Computed values

Q: What does PET-OMat-S+D3(BJ) (machine-learned potential) give for InTe (space group #194) (remark: without LO-TO splitting)?
A: The maximum zone-center phonon frequency (no LO-TO splitting) is 202 1/cm.

Task: estimate the r2SCAN result for anatase TiO<sub>2</sub> (space group #141) (remark: doubtful: it includes the strain energy of another functional's geometry).
Answer: heat of formation -3.30 eV atom⁻¹
As measured, TiO2 (I41/amd) has a formation enthalpy of -939.7 kJ/mol (anatase, 298 K).

Q: What does PET-MAD-S 1.6 (machine-learned potential) give for WMo<sub>3</sub>N<sub>4</sub> (space group #42)?
A: The heat of formation is -0.38 eV atom⁻¹.

Task: estimate the PBEsol+SOC result for rock-salt VN (space group Fm-3m).
Answer: density of states within about 0.2 eV of the Fermi energy 0.864 states/eV per atom

Task: estimate the PBEsol result for Co2Ni2SiGe (space group P3m1).
Answer: net magnetization 0.00 μ_B/atom

Q: What does WC give for AuAg<sub>7</sub> (space group #25)?
A: The density of states within about 0.2 eV of the Fermi energy is 0.263 states/eV per atom.

Q: What does PBEsol give for HgZnS2 (space group P3m1)?
A: The volume is 22.2 Å³ per atom.

Q: What does PBE give for α-quartz SiO<sub>2</sub> (space group #154) (-1.5% biaxial strain in the (0001) plane)?
A: The volume is 13.1 Å³ per atom.
Experimentally, unstrained SiO2 (P3121) has a volume of 12.62 Å³/atom (diffraction).

Q: What does PBE give for L12 AuCu<sub>3</sub> (space group #221) (+0.8% biaxial strain in the (001) plane) (remark: doubtful)?
A: The average electron speed at the Fermi level is 8.323 10⁵ m/s.

Task: estimate the PBEsol+D3(BJ) result for an atomically thin sheet of BiSbTe<sub>3</sub> (+0.8% biaxial strain in its plane).
Answer: calculated minimum direct band gap 1.028 eV

Task: estimate the LDA result for HfSi<sub>2</sub>GeO<sub>8</sub> (space group #8).
Answer: harmonic mean of the directional hole effective masses 4.184 mₑ

Task: estimate the SCAN result for Al<sub>3</sub>As<sub>2</sub>Sb (space group #156).
Answer: calculated minimum direct band gap 1.088 eV